Calculated properties

hexagonal CsVCl3 in P63/mmc; SCAN; largest local magnetic moment (spin contribution): 2.645 μ_B [experiment: ordered moment 1.97 μB (CsNiCl3 type, for V)]
AlGe3Ni4Y2 in #115, +3% [100] uniaxial strain; HISS; computed bandgap: 0.00 eV
Al4BaCaSe4Te4 in #21; SCAN; median optical excitation energy: 5.460 eV
D019 WIr3 in P63/mmc, +0.8% biaxial strain in the (11-20) plane; DFT-PBEsol; volume per atom: 14.5 Å³/atom [experiment: unstrained WIr3 (P63/mmc): volume 14.35 Å³/atom (diffraction)]